Simulation summary

Formula	Space group	Case	Functional	Remark	Result	lab value
gaseous Ir(Me-amd)⁻	-	doublet, rearranged, anion of: (N,N'-dimethylacetamidinato)iridium	ωB97X-D3(BJ)	-	zero-point vibrational energy (ZPVE) 3.540 eV	-
non-crystalline In-Zn oxide of metal composition In:Zn = 1:5	-	Zn atom (neighbours O at 1.98, 2.01 and 2.02 Å; H at 1.69 Å; nearest metal Zn at 2.79 Å; 1.68 Å from the defect) at an O vacancy holding one H (charge -1; as H on metal; the missing O was bonded to 4 Zn; nearest metals Zn at 1.8 Å, Zn at 1.9 Å, Zn at 2.1 Å, Zn at 2.7 Å and Zn at 3.1 Å)	r2SCAN meta-GGA	not checked against measurements; a learned potential made the glass; it may ionize in a larger cell; metals trap two of the electrons, and in HSE06 such forms are almost never as stable as charge +1; without the cell's charged background, about 0.2 eV higher per unit of positive charge; with the core hole its sign may differ	Zn 1s XPS binding energy shift (initial-state approximation) referenced to the mean of all Zn sites in the defect-free film 1.04 eV; change in the atom's initial-state Zn 1s binding energy on introducing the defect 0.71 eV	-
Ru(acac) adsorbed on Ru(0001)	-	acac: acetylacetonate	rev-vdW-DF2	this method missed its lab check	formation energy taking Ru(s), CH4(g), H2O(g) and H2(g) as the reference states 5.11 eV	-
two-atom system of uncharged As and Cs in free space	-	interaction energy as a fraction of the bare internuclear repulsion, lowest state identified	scalar-relativistic r²SCAN	not checked against measurements	screening function at an interatomic distance of 2.2 Å 0.000121; screening function at an interatomic distance of 2.4 Å 3.89e-05; screening function at an interatomic distance of 2.6 Å -5.33e-05; screening function at an interatomic distance of 2.8 Å -0.000111	-
NbNiAs2	Pnma	b is the shortest and c the longest lattice vector	r2SCAN meta-GGA	-	unit-cell edge length a 5.610 angstrom; lattice parameter b 3.501 angstrom; lattice parameter c 12.577 angstrom	a = 5.624, b = 3.51, c = 12.496 Å (diffraction, on the paper's own axes)
an isolated pair of neutral Cl and I atoms	-	lowest electronic state found, classical scattering by the repulsive part of the potential, by centre-of-mass energy	scalar-relativistic PBE0	not checked against measurements	σ_MT(E = 100 eV) 4.69 Å²; σ_MT(E = 300 eV) 2.80 Å²; σ_MT(E = 1000 eV) 1.40 Å²; σ_MT(E = 3000 eV) 0.672 Å²	-
Si(100)-(2×1) with H-Si-Si-H surface dimers (one H per dimer atom)	-	reaction Si-H* + MoCl5 → Si-Cl* + MoHCl4 at a full inhibitor layer of butylphosphonic acid (bound by BuPO3H2 + H* → PC4H10O3* + H2; 5.1 per nm²), less one molecule per cell,, in-plane cell area 1.18 nm², pressure of the gas 10 Pa	transition-state theory on HSE06-D3(BJ)//r²SCAN+rVV10	not checked against measurements; a structure isn't fully relaxed; from a constrained structure, not a true saddle; its electronic state is in doubt; with estimated vibrations	log10 k_fwd (k_fwd in s⁻¹, adsorbed reactant) at 400 °C -2.3	-
interstitial C at the coincidence interface of RhAl(110) with O-terminated α-quartz SiO2(0001)	-	one solute atom per 1.25 nm², matched at 10:6 surface cells, rotated by 0°, SiO2 strained by 0.9% and -1.1%	r2SCAN meta-GGA	not checked against measurements; an idealized interface, with no sites tried inside the SiO2; the partner has distorted; the conductor would break within itself first; the fracture surfaces are metastable; the bare oxygen-rich face may have a lower form	free-surface segregation energy from an interstitial site in bulk RhAl (negative if bound), solute on the RhAl fracture surface -3.82 eV	-